We ran vdW-DF3-opt2 on cubic NiS2 and found that its volume is 15 Å³/atom. Experimentally, it has a volume of 15.24 Å³/atom (135 K, diffraction).

When inverse spinel MgFe2O4 in Imma, orthorhombic is calculated with r2SCAN+D4 (remark: the highest of several in any direction; with HSE06's ε∞), the LO phonon at Γ is 748 cm⁻¹.

When orthorhombic perovskite SrZrO3 in Pnma, orthorhombic (based on the r2SCAN crystal structure) is calculated with mTASK, the theoretical band gap is 5.2 eV.

We ran r²SCAN on vacancy-ordered double perovskite Rb2SnBr6 and found that its lattice constant a is 10.762 Å. When it is measured, a = 10.577 Å (single crystal, 101 K, single-crystal X-ray diffraction).

When K3Cu3Th2S7 in Cmcm, orthorhombic is calculated with B3LYP, the lattice constant a is 4.144 Å, the lattice constant b is 14.544 Å and the lattice constant c is 25.152 Å.

When RbC8 in Fddd, orthorhombic is calculated with HSEsol, the lattice constant a is 4.933 Å, the lattice constant b is 8.544 Å and the lattice constant c is 22.103 Å. When it is measured, a = 4.95, c = 22.78 Å (on the paper's own axes).

When AlTi4N3 MAX phase is calculated with RPBE, the isotropic shear modulus is 145 GPa, the isotropic Young's modulus is 345 GPa, the isotropic Poisson's ratio is 0.193, the elastic constant C11 is 387 GPa, the elastic constant C12 is 94.1 GPa and the elastic constant C13 is 95.0 GPa. When it is measured, the shear modulus is 127 GPa, the Young's modulus is 310 GPa and the Poisson's ratio is 0.22 (polycrystal, 295 K, ultrasonic pulse-echo).

When ilmenite FeTiO3 in R-3 is calculated with PBE+U, the formation energy is -2.7 eV/atom. Experiment gives FeTiO3 (R-3) a formation enthalpy of -1231.9 kJ/mol, or -2.5537 eV/atom (ilmenite, 298 K, internally consistent dataset, optimised value).

We ran optB86b-vdW on tetragonal Mn2Sb in P4/nmm, tetragonal and found that its lattice constant a is 3.889 Å and its lattice constant c is 6.353 Å. In experiments on it, a = 4.08, c = 6.56 Å (Cu2Sb type).

When NaBH4 in P4_2/nmc, tetragonal is calculated with AM05, the isotropic shear modulus is 9.80 GPa, the isotropic Young's modulus is 24.8 GPa and the isotropic Poisson's ratio is 0.266.

We ran B3LYP on V4O7 in P-1, triclinic and found that its volume is 10 Å³/atom. In the lab, it shows a volume of 9.82 Å³/atom (diffraction).

When marcasite FeTe2 in Pnnm, orthorhombic is calculated with vdW-DF-cx, the lattice constant a is 5.205 Å, the lattice constant b is 6.193 Å and the lattice constant c is 3.845 Å. Experiment gives FeTe2 (Pnnm) a = 5.29, b = 6.27, c = 3.86 Å (on the paper's own axes).